Tl2Hg3Te4 (C2/c): calculated and measured properties

Band gap. Calculations give 0.99 eV with PBEsol with ACBN0's U's, on the r2SCAN+rVV10 structure, 1.14 eV with r²SCAN, 1.13 eV with an optimally tuned hybrid with spin-orbit coupling, on the r2SCAN+rVV10 structure, 1.14 eV with mBJ, 0.36 eV with LDA, 0.78 eV with PBE, 0.41 eV with PBEsol, 0.96 eV with r2SCAN+rVV10, 1.31 eV with HSE06, 5.46 eV with LC-ωPBE, on the r2SCAN+rVV10 structure, 1.17 eV with DD-RSH-CAM with spin-orbit coupling, on the r2SCAN+rVV10 structure, 1.17 eV with DD-RSH-CAM with spin-orbit coupling, 0.54 eV with optB88-vdW and 1.00 eV with r2SCAN, corrected for spin-orbit coupling. Experiment gives 0.9 eV (optical gap, at an unstated temperature).

Volume. Calculations give 34.04 Å³/atom with r²SCAN, 34.68 Å³/atom with r2SCAN-L, 32.64 Å³/atom with rev-vdW-DF2, 33.59 Å³/atom with optB88-vdW, 34.76 Å³/atom with PBE0, 31.15 Å³/atom with PBEsol, 29.71 Å³/atom with LDA, 32.26 Å³/atom with optB86b-vdW, 35.5 Å³/atom with PBE, 34.06 Å³/atom with rVV10, 32.55 Å³/atom with r2SCAN+D3, 38.6 Å³/atom with LAK, 34.41 Å³/atom with HSE06 and 32.28 Å³/atom with vdW-DF3-opt2. Experiment gives 31.42 Å³/atom (293 K, diffraction).